Ga3In4P3Sb4 [P1, triclinic] / hybrid DFT (HSE06) / theoretical max. energy gap near EF 0.580 eV / theoretical energy gap between occupied and unoccupied states 0.580 eV
Mn2PrGe2 [I4/mmm, tetragonal] / DFT (r2SCAN) (remark: doubtful) / enthalpy of formation -0.66 eV atom⁻¹
CuAg2InP2O8 [C2/m] / DFT-PBEsol / enthalpy of formation -1.54 eV atom⁻¹
FeSi-type ruthenium monosilicide [P2_13, cubic] / hybrid DFT (HSE06) / theoretical max. energy gap near EF 0.781 eV / theoretical energy gap between occupied and unoccupied states 0.781 eV [experiment: band gap = 0.31 eV (activated resistivity)]
Ag2Pd5Te [I4mm, tetragonal], iodine on the tellurium site (I_Te), 1 in every 4 substituted / hybrid DFT (HSE06) / DOS within ~0.4 eV of EF 0.301 states/eV per atom
AgYCa2(110) slab [P4mm, tetragonal], 10.3-Å-thick slab / hybrid DFT (HSE06) (remark: doubtful: it includes the strain energy of another functional's geometry) / γ_surf 0.61 J/m²
PdHF6 [C2/m, monoclinic] / DFT (r2SCAN) / DOS within ~0.4 eV of EF 0.646 states/eV per atom
Co3Ni2O8 [C2/m] / MACE-MPA-0 (machine-learned potential) (remark: without LO-TO splitting) / highest-frequency Γ mode without LO–TO splitting 573 cm-1